Computed values

Formula & Space group & Case & Method & Theoretical band gap [eV] & expt. \\
\hline
orthorhombic Pb3SnS4 & Amm2 & - & r2SCAN0+SOC & 1.9 & - \\
tetragonal SmIr2Sn2 & I4/mmm & - & TM & 0.0 & - \\
monoclinic InMoO4F & C2/m & - & HSE06 hybrid DFT & 5.5 & - \\
orthorhombic TaNb2Al9 & Fmmm & - & HSE06 hybrid DFT & 0.0 & - \\
D03 Mg3La & - & - & r2SCAN-L & 0.0 & band gap = 0 eV (a metal, no gap) \\
rhombohedral magnesium thioaluminate & R-3m & - & PBEsol+D3 & 1.8 & MgAl2S4 (Pnma): band gap = 4.33 eV (single crystal, 13 K, optical absorption) \\
KZrAsO5 & C2/c & - & HSE06 hybrid DFT & 5.0 & - \\
rhombohedral SrIn2SnO6 & R3 & - & HISS & 4.0 & - \\
Sn2Pb2S2TeSe & Pm & -1.2% uniaxial strain along [100] & GW (G0W0 from PBEsol) & 1.0 & - \\
orthorhombic Cs3RbSr2Ca2As4 & Fmm2 & - & GW (G0W0 from r2SCAN) & 2.1 & - \\
ScNiGe & P-62m & - & HISS & 0.0 & - \\
rhombohedral LaNi2Ga & R-3m & - & PBEsol+DMFT & 0.0 & - \\
rhombohedral tellurium disulfide & R-3m & - & HSE06 hybrid DFT & 0.8 & - \\
orthorhombic YNi2SiP & Fmm2 & - & HSE06 hybrid DFT & 0.0 & - \\
cubic YAlF6 & Fm-3m & (001)-plane biaxial strain: +3%, cell clamped out of plane & HISS & 10.4 & - \\
tetragonal GaAl2N3 & I-4m2 & 1.5 GPa & DFT-LDA & 3.2 & GaAl2N3 (alloy, P63mc): band gap = 4.87 eV (film, optical transmittance and reflectance) \\
rhombohedral BaPbI & R-3m & uniaxial [11-20] strain of +1% & HSEsol & 0.0 & - \\
rhombohedral BaSr2Ga4O9 & R32 & - & DFT (PBEsol) & 2.2 & - \\
orthorhombic InAlB2As4 & Pmm2 & - & HSE06 hybrid DFT & 0.8 & - \\
tetragonal Ga2AlNP2 & I-4m2 & (001)-plane biaxial strain: -2.4% & rSCAN & 0.8 & - \\
monoclinic Sn2TiSe6 & C2/m & - & HSE06+D3(BJ) & 0.5 & - \\
gamma-TeO2 & P212121 & -1.2% uniaxial strain along [100] & revPBE0 & 5.0 & unstrained TeO2 (amorphous): optical gap = 3.44 eV \\
orthorhombic CdCu2O3 & Pmmn & - & BEEF-vdW & 0.0 & - \\
monoclinic Ga2Al4PNAs4 & Cm & [001]–[010] shear strain: +4.5% & HSE06 hybrid DFT & 1.1 & - \\